Relaxed structures from a DFT study of InGaZnO4 (R3m) with P on 11.1% of the Ga sites (1.4×10²¹ cm⁻³); crystal with Ga and Zn in separate layers, periodic array of neutral dopants, at the undoped r2SCAN lattice

They can include metastable forms, forms that only their symmetry keeps from distorting, and reference structures, such as a clean host or a free molecule. Many lattices were held, and may come from another functional.

A doped cell (8 Ga, 9 In, 36 O, 1 P and 9 Zn atoms), relaxed in r2SCAN on the undoped crystal's lattice:
63
Lattice="-4.966 8.6013 0 9.932 0 0 4.966 -0.9557 -8.5883" pbc="T T T"
Zn 8.275 -0.954 -8.583
O 4.964 0.908 -7.993
O 11.586 0.908 -7.992
O 8.275 0.955 -8.048
O 3.309 3.823 -8.049
O 6.661 3.852 -8.006
O 9.889 3.852 -8.006
O 1.611 6.714 -8.003
O 5.007 6.714 -8.004
O 8.275 6.688 -7.844
Ga 4.947 0.978 -6.055
Ga 8.275 0.961 -6.076
Ga 11.603 0.978 -6.054
O 3.309 1.928 -6.087
O 6.612 1.921 -6.098
O 9.938 1.921 -6.097
Ga 3.309 3.822 -6.063
Ga 6.597 3.832 -6.062
Ga 9.953 3.833 -6.062
O 1.667 4.77 -6.092
O 4.952 4.77 -6.092
O 8.275 5.08 -6.063
Ga 1.659 6.665 -6.068
Ga 4.96 6.665 -6.068
O -0.264 7.496 -6.061
O 6.882 7.495 -6.061
O 3.309 7.639 -6.089
P 8.275 6.689 -6.02
O -1.656 6.687 -4.284
O 1.61 6.709 -4.15
O 5.009 6.709 -4.15
O 1.652 0.915 -4.133
O 4.967 0.915 -4.133
O 8.275 0.967 -4.127
O -0.043 3.844 -4.14
O 3.309 3.822 -4.104
O 6.661 3.844 -4.14
In 3.309 7.653 -3.098
In 3.309 1.91 -3.018
In 6.627 1.911 -3.044
In 9.924 1.91 -3.044
In 1.649 4.779 -3.044
In 4.969 4.779 -3.044
In 8.275 4.766 -2.998
In 6.612 7.65 -3.012
In 0.007 7.65 -3.011
O 3.309 -0.033 -1.978
O 6.645 -0.01 -1.978
O 9.906 -0.01 -1.979
O 1.634 2.867 -1.978
O 4.984 2.867 -1.978
O 8.275 2.854 -1.963
O -0.015 5.749 -1.984
O 6.633 5.749 -1.984
O 3.309 5.769 -2.002
Zn 3.309 5.76 -0.056
Zn 1.651 2.868 0
Zn 4.968 2.868 0
Zn 8.275 2.855 -0.001
Zn 0.003 5.738 -0.005
Zn 6.615 5.738 -0.006
Zn 1.679 8.595 -0.04
Zn 4.94 8.595 -0.04

A doped cell at another concentration (Ga3In4Zn4PO16), relaxed in r2SCAN on the undoped crystal's lattice:
{"group": "R3m", "cell": {"a": 6.621, "c": 25.765}, "sites": [["Ga", "9b", 0.1824, 0.3647, 0.4022], ["In", "3a", 0, 0, 0.286], ["In", "9b", 0.0114, 0.5057, 0.2804], ["O", "3a", 0, 0, 0.1646], ["O", "3a", 0, 0, 0.4034], ["O", "3a", 0, 0, 0.5707], ["O", "3a", 0, 0, 0.9935], ["O", "9b", 0.0078, 0.5039, 0.58], ["O", "9b", 0.1715, 0.343, 0.3261], ["O", "9b", 0.1723, 0.3447, 0.4777], ["O", "9b", 0.2058, 0.4115, 0.7376], ["P", "3a", 0, 0, 0.0542], ["Zn", "3a", 0, 0, 0.4907], ["Zn", "9b", 0.1687, 0.3375, 0.8353]]}

A doped cell at another concentration (Ga3In4Zn4PO16), relaxed in r2SCAN on the undoped crystal's lattice:
{"group": "R3m", "cell": {"a": 6.621, "c": 25.765}, "sites": [["Ga", "9b", 0.001, 0.5005, 0.0682], ["In", "3a", 0, 0, 0.2854], ["In", "9b", 0.1673, 0.3345, 0.6162], ["O", "3a", 0, 0, 0.1402], ["O", "3a", 0, 0, 0.4024], ["O", "3a", 0, 0, 0.5772], ["O", "3a", 0, 0, 0.9839], ["O", "9b", 0.0047, 0.5023, 0.4072], ["O", "9b", 0.0051, 0.5025, 0.1458], ["O", "9b", 0.168, 0.336, 0.3264], ["O", "9b", 0.1722, 0.3445, 0.9082], ["P", "3a", 0, 0, 0.0763], ["Zn", "3a", 0, 0, 0.5013], ["Zn", "9b", 0.0136, 0.5068, 0.5005]]}

A doped cell at another concentration (3 Ga, 4 In, 16 O, 1 P and 4 Zn atoms), relaxed in r2SCAN on the undoped crystal's lattice:
28
Lattice="-3.3106 5.7342 0 6.6213 0 0 0 -3.8228 -8.5883" pbc="T T T"
Zn -1.555 -1.014 -8.571
O 0.098 -1.968 -7.995
O 3.391 -1.919 -8.018
O -1.609 0.89 -8.018
O 1.617 0.978 -8.035
P 1.536 1.025 -6.329
O 5.058 -1.009 -6.093
O 1.726 -0.546 -6.119
O 2.991 1.645 -6.119
O -1.432 2.738 -6.065
Ga 0.2 -2.027 -6.042
Ga 3.317 -1.842 -6.04
Ga -1.712 0.916 -6.04
O 5.011 0.893 -4.109
O -3.23 3.777 -4.127
O 0.077 3.815 -4.109
O 1.663 0.952 -3.975
In 5.029 -0.992 -3.055
In 1.706 -0.968 -3.036
In 0.041 1.888 -3.021
In 3.347 1.873 -3.036
O 3.375 -0.037 -1.964
O -1.6 2.835 -1.97
O 0.018 -0.056 -1.945
O 1.713 2.879 -1.945
Zn 3.235 0.043 -0.049
Zn 1.722 2.806 -0.024
Zn -3.224 5.707 -0.024

A doped cell at another concentration (3 Ga, 4 In, 16 O, 1 P and 4 Zn atoms), relaxed in r2SCAN on the undoped crystal's lattice:
28
Lattice="-3.3106 5.7342 0 6.6213 0 0 0 -3.8228 -8.5883" pbc="T T T"
Zn 4.918 -0.98 -8.508
O 1.703 0.985 -8.457
O -0.011 -1.898 -8.024
O 3.248 -1.944 -8.01
O -1.651 0.946 -8.025
Ga 3.162 -1.992 -6.072
Ga 0.052 -1.806 -6.068
O 4.928 -0.972 -6.11
O 1.641 -0.498 -6.106
Ga -1.543 0.956 -6.069
O 0.388 1.677 -6.107
O -1.82 2.776 -6.027
P 1.829 1.059 -5.832
O 1.736 1.005 -4.178
O 4.972 0.92 -4.107
O -0.021 3.816 -4.132
O 3.278 3.853 -4.107
In 1.657 -0.981 -3.03
In 4.963 -0.953 -2.972
In -0.025 1.933 -3.033
In 3.36 1.944 -3.009
O 0.074 0.048 -2.044
O 3.263 0.028 -2.036
O 1.65 2.818 -2.037
O -1.652 2.874 -1.935
Zn 0.041 0.025 -0.033
Zn 1.642 2.898 -0.037
Zn 0.022 5.71 -0.034

A doped cell (8 Ga, 9 In, 36 O, 1 P and 9 Zn atoms), relaxed in r2SCAN on the undoped crystal's lattice:
63
Lattice="-4.966 8.6013 0 9.932 0 0 4.966 -0.9557 -8.5883" pbc="T T T"
Zn 5.046 -0.892 -8.586
Zn 11.562 4.744 -8.558
Zn 3.381 7.6 -8.55
Zn 9.872 1.871 -8.525
O 8.383 6.75 -8.169
O 4.936 1.02 -8.062
O 3.324 3.815 -8.057
O 6.683 3.924 -8.075
O 1.684 6.64 -8.064
O 5.104 6.689 -8.063
O 8.201 0.922 -8.041
O 11.558 0.892 -7.988
O 9.858 3.826 -7.984
O 6.253 -0.206 -6.067
Ga 8.001 0.804 -6.085
Ga 11.576 0.975 -6.06
Ga 5.024 1.108 -6.082
O 3.297 1.922 -6.1
O 9.886 1.876 -6.091
O 6.621 2.184 -6.078
Ga 3.312 3.812 -6.07
Ga 9.942 3.79 -6.066
Ga 6.641 3.986 -6.082
O 1.664 4.754 -6.096
O 4.95 4.773 -6.087
O 8.218 5.122 -6.052
Ga 5.122 6.633 -6.068
Ga 1.808 6.671 -6.084
O 6.898 7.435 -6.052
O 3.544 7.514 -6.101
P 8.378 6.748 -5.838
O 8.233 0.934 -4.152
O -0.07 3.841 -4.153
O 1.656 0.897 -4.143
O 4.89 0.991 -4.103
O 3.318 3.807 -4.112
O 6.658 3.915 -4.09
O 1.645 6.622 -4.118
O -1.638 6.701 -4.147
O 5.08 6.686 -4.093
In 6.599 1.934 -3.102
In 9.9 1.895 -3.12
In 1.654 4.764 -3.061
In 3.336 7.637 -3.098
In 3.296 1.914 -3.003
In 4.975 4.775 -3.029
In 0.054 7.677 -3.043
In 8.271 4.757 -2.942
In 6.615 7.656 -2.929
O 3.338 -0.028 -1.967
O 6.648 0.021 -2.044
O 9.93 0.041 -2.002
O 8.26 2.83 -1.992
O 1.612 2.867 -2.012
O -0.01 5.747 -2.007
O 3.325 5.737 -2.035
O 4.971 2.873 -1.94
O 6.634 5.734 -1.937
Zn 3.339 5.847 -0.075
Zn 1.773 8.577 -0.085
Zn 8.234 2.844 -0.017
Zn 1.638 2.937 -0.006
Zn 0.012 5.744 -0.032
